r2SCAN gives ZrTi2O (Cmmm) an atomic volume of 14.8 Å³ per atom.
r2SCAN predicts that ordered Ba0.75Sr0.25O (Pm-3m) has an atomic volume of 20.4 Å³ per atom.
r2SCAN gives Ba2CdRuO6 (Fm-3m) an atomic volume of 14.3 Å³ per atom.
r2SCAN gives Ta2Cr2C3 (R-3m) (no spin) an atomic volume of 10.7 Å³ per atom.
r2SCAN gives Zn2GeS4 (Pmn2_1) an atomic volume of 21.2 Å³ per atom.
r2SCAN predicts that Y3AlN2 (P6_3/mmc) has an atomic volume of 18.4 Å³ per atom.
r2SCAN gives Na4Fe3AlO8 (P1) an atomic volume of 13.2 Å³ per atom.
r²SCAN+U predicts that MgMoF6 (R-3) has an atomic volume of 13.3 Å³ per atom.
r²SCAN+rVV10 predicts that Ca3PBr3 (Pm-3m) has an atomic volume of 28.4 Å³ per atom.
r²SCAN+U gives Ca3Mo2O7 (Cc) an atomic volume of 12.7 Å³ per atom.
In experiments on SmCuO2 (R-3m), the volume is 16.51 Å³/atom (diffraction). r2SCAN gives delafossite SmCuO2 an atomic volume of 16.5 Å³ per atom.
Measurements on NaScO2 (R-3m) find a volume of 11.77 Å³/atom (diffraction). r2SCAN predicts that O3-NaScO2 has an atomic volume of 11.6 Å³ per atom.
r2SCAN predicts that MgCr2S4 (Fd-3m) has an atomic volume of 18.8 Å³ per atom.
In experiments on TeO3 (R-3c), the volume is 11.35 Å³/atom (diffraction). r²SCAN+rVV10 gives TeO3 (R-3c) an atomic volume of 11.3 Å³ per atom.
In experiments on Mn3Sn (P63/mmc), the volume is 15.77 Å³/atom (diffraction). r2SCAN gives Mn3Sn (Fm-3m) an atomic volume of 16.3 Å³ per atom.
HSE06 gives Sb2(SeO3)2(SeO4) (C2/c) an atomic volume of 17.4 Å³ per atom.
r2SCAN gives Sc2GeSb (R-3m) an atomic volume of 23.1 Å³ per atom.
r²SCAN0 gives GeMoO4 (I4_1md) an atomic volume of 10.2 Å³ per atom.
r2SCAN gives MgTi3N (Pm-3m) an atomic volume of 14.6 Å³ per atom.
r2SCAN predicts that Sr2CdTeO6 (P2_1/c) has an atomic volume of 13.7 Å³ per atom.
When Te (P3121) is measured, the volume is 33.94 Å³/atom (diffraction). rev-vdW-DF2 predicts that trigonal Te (P3_121) (NSP calculation) has an atomic volume of 33.5 Å³ per atom.
HSE06 predicts that KLiZrSe3 (Cmcm) has an atomic volume of 25.0 Å³ per atom.
When CuFeO2 (R-3m) is measured, the volume is 11.41 Å³/atom (diffraction). r²SCAN+U+rVV10 gives delafossite CuFeO2 (R-3m) an atomic volume of 11.3 Å³ per atom.
r2SCAN gives Li2La2Co15 (R-3m) an atomic volume of 13.4 Å³ per atom.
Experimentally, BaTe (Fm-3m) has a volume of 42.62 Å³/atom (diffraction). r2SCAN gives rock-salt BaTe (Fm-3m) an atomic volume of 44.0 Å³ per atom.
r²SCAN+rVV10 gives Li5Hf3Se8 (P4_332) an atomic volume of 19.9 Å³ per atom.
r2SCAN gives NaPd3H2 (P4/mmm) an atomic volume of 11.3 Å³ per atom.
Measurements on YAlSi (Cmcm) find a volume of 19.57 Å³/atom (diffraction). r2SCAN predicts that YAlSi (Cmcm) has an atomic volume of 19.6 Å³ per atom.
r2SCAN gives ZrTa3C4 (R-3m) an atomic volume of 11.5 Å³ per atom.
r2SCAN predicts that CsGd2CuTe4 (C2/m) has an atomic volume of 35.2 Å³ per atom.
r2SCAN gives Ba3VO6 (P-1) an atomic volume of 17.0 Å³ per atom.
r2SCAN gives rock-salt LaO an atomic volume of 17.1 Å³ per atom.